GGA-PBE gives B2 MnV an elastic modulus C44 of 90.92 GPa, a νH of 0.286, a polycrystalline longitudinal sound velocity of 7.388 km/s, a polycrystalline shear wave velocity of 4.047 km/s and an elastic-constant Debye temperature TD of 589.5 K.
GLLB-SC gives HfTiGe2O8 in Pm (+2.4% uniaxial strain along [010], other dimensions held) (remark: doubtful) an effective mass of electrons of 6.34 m0.
LDA predicts that Mg3ZnF8 in Pmmm has a computed smallest valence-to-conduction band gap at the same k-point of 5.162 eV.
MACE-MPA-0 (machine-learned potential) predicts that CuO in F-43m has a bulk elastic modulus of 136 GPa.
GGA-PBEsol predicts that Ga1 In1 O4 Zn1 in R3m, No. 160 (+1.12% shear strain between [0001] and [1-100]) has an average distance from each atom to its closest neighbor of 1.984 Å, a minimum distance from Ga to its nearest neighbors of 1.915 Å and a longest Ga–neighbour distance in the first coordination sphere of 1.974 Å.
optB88-vdW predicts that Ca2 Cl2 N2 Si1 in C2/m, No. 12 (at 2 GPa) has a computed smallest valence-to-conduction band gap at the same k-point of 3.196 eV.
WC gives Al1 N2 Sc1 in P3m1, No. 156 (remark: doubtful) an effective mass of electrons of 0.30 m0.
GGA-PBE predicts that a freestanding sheet of Ir1 Nb1 S4 (on the lattice of TaNbS4) has an ionization potential of 4.9 eV.
GGA-PBE predicts that Ag1 Co1 F6 K2 in Fm-3m, No. 225 (+0.5% biaxial strain in the (001) plane) (remark: doubtful: the cell may not be fully relaxed) has a magnetic moment of 0.3 μB/atom.
optB88-vdW gives ideal beta-cristobalite GeO₂ an effective mass of electrons of 0.32 m0.
PBE0 gives monoclinic HfO₂ in P2₁/c, No. 14 (-1.5% biaxial strain in the (100) plane) a computed E_gap of 6.3 eV. When unstrained HfO2 (P21/c) is measured, the band gap is 5.9 eV.
PET-OMat-S (machine-learned potential) predicts that Pb2 S6 Sc1 Ta1 in C2/m, No. 12 (-0.5% uniaxial strain along [100]) has a mean atomic volume of 23 Å3/atom.
HSE gives HfTiO4 in P-4m2 a computed E_gap of 3.9 eV. In the lab, HfTiO4 (orthorhombic, Pbcn) shows an optical gap of 3.42 eV (nanostructure, nanocrystalline sputtered film, allowed indirect transition, optical transmission).
GGA-PBEsol gives Hf1 N5 Ti2 Zr2 in R3m, No. 160 (-1.5% biaxial strain in the (0001) plane) a mean atomic volume of 11 Å3/atom.
Stillinger-Weber (force field) predicts that Cd1 Hg1 Se3 Zn1 in C222, No. 21 has a bulk elastic modulus of 57 GPa.
r²SCAN gives Hf3 Si4 Zr1 in Cmc2₁, No. 36 (Cmc21 order with 50% unlike pairs) a mean atomic volume of 17 Å3/atom.
GGA-PBEsol gives Ga1 In4 N5 in R-3m, No. 166 a crystallographic density Dx of 8.332 g/cm^3, an average distance from each atom to its closest neighbor of 2.272 Å, a unit-cell edge length a of 3.230 Å, a lattice constant c of 39.65 Å and a ⟨d⟩ from the In site to its 6 NNs of 2.310 Å.
PBE+D3(BJ) predicts that Al5 Ga3 Sr2 in P2, No. 3 (-3.6% uniaxial strain along [001], other dimensions held) has a D(E) averaged from about 0.2 eV below to about 0.2 eV above EF of 0.220 states/eV per atom.
GGA-PBEsol gives Co1 P2 Zr1 in P4/nmm, No. 129 a D(E) averaged from about 0.2 eV below to about 0.2 eV above EF of 0.618 states/eV per atom.
GGA-PBEsol gives γ-Ba₄Ta₂O₉ in P6₃/m, No. 176 (+1.2% biaxial strain in the (0001) plane) a strain-induced change in total energy of 2.344 meV atom⁻¹ and an average in-plane normal stress (+ tensile, − compressive) of 1.765 GPa.
LDA gives Ga3 In1 S1 Se3 in P3m1, No. 156 an effective mass of electrons of 0.11 m0.
LDA gives Bi2 Se3 in Pnma, No. 62 a mean atomic volume of 27 Å3/atom. When it is measured, the volume is 28.11 Å³/atom (diffraction).
LDA predicts that Al7 Pt3 in Im-3m, No. 229 (-3% biaxial strain in the (110) plane, other dimensions held) (remark: doubtful) has a strain-induced change in total energy of 31.16 meV atom⁻¹.
LDA predicts that HgTe in F-43m (+0.8% uniaxial strain along [110]) (remark: without LO-TO splitting) has a highest Γ-point phonon frequency of 118 cm^-1. In experiments on HgTe (zinc blende, F-43m), the highest zone-centre phonon is 116 cm⁻¹ (film, 1.5 K, resonant Raman scattering).